DFT results

PET-MAD-S 1.6 (machine-learned potential) predicts that Ac2Lu2Te5S (Cm) (-1.6% biaxial strain in the (010) plane) has a volume of 32 Å³/atom.

vdW-DF-C09 gives LuLaN2 (R-3m) (remark: doubtful: it includes the strain energy of another functional's geometry) a formation energy of -1.9 eV/atom.

optB88-vdW gives V3Si5Ge (C2, no. 5) a density of states within about 0.4 eV of the Fermi level of 0.474 states/eV per atom.

PET-OMat-S (machine-learned potential) predicts that Mo3WNbTa (Pm, no. 6) has a lowest optical phonon at the zone centre (negative if imaginary) of 113.4 cm⁻¹.

mTASK predicts that LiInO2 (lithium indate) (P3m1, no. 156) has a mean electron effective mass of 0.44 m_e.

AK13 predicts that Cd2SnO4 (Pbam) (+2.4% biaxial strain in the (100) plane) has a calculated smallest direct gap of 1.638 eV.

LDA+U predicts that FeZrSr2O6 (Fm-3m, no. 225) has a density of states within about 0.2 eV of the Fermi level of 0.139 states/eV per atom, a spin polarisation near the Fermi level of 99.71 % and a largest spin moment on one atom of 3.730 μB.

PBEsol predicts that Ca3GeO (Imma, no. 74) has a volume of 20 Å³/atom. Experiment gives Ca3GeO (Pm-3m) a volume of 21.14 Å³/atom (diffraction).

PBEsol predicts that Mg6GeO8 (Fm-3m, no. 225) has a calculated band gap of 4.3 eV.

r²SCAN predicts that CdZnSSe (R3m) (-3% uniaxial strain along [0001]) has a calculated smallest direct gap of 1.222 eV. Experiment gives Cd0.5Zn0.5S0.5Se0.5 (wurtzite, P63mc) a band gap of 2.45 eV (film, 300 K, optical transmission).

HISS gives RuNiPd8V2 (C2/m, no. 12) (uniaxial strain ∥ [010]: +1.6%) a density of states within about 0.4 eV of the Fermi level of 0.617 states/eV per atom.

BEEF-vdW predicts that AlTa2ZrC2 (P63/mmc, no. 194) has a density of states within about 0.4 eV of the Fermi level of 0.286 states/eV per atom.